First-principles data

According to PET-OMat-S+D3(BJ) (machine-learned potential), BiScSTe$_2$ (space group No. 160) has an atomic volume of 27 Å^3/atom. According to PET-MAD-S 1.6 (machine-learned potential), LiPSe2 (space group Cc) has an atomic volume of 22 Å^3/atom. According to rev-vdW-DF2, orthorhombic germanium monosulfide has an atomic volume of 21 Å^3/atom. Experiment gives it a volume of 20.48 Å³/atom (diffraction). At the EAM (force field) level, MoAg (space group P21/m) (remark: doubtful) shows an atomic volume of 17 Å^3/atom.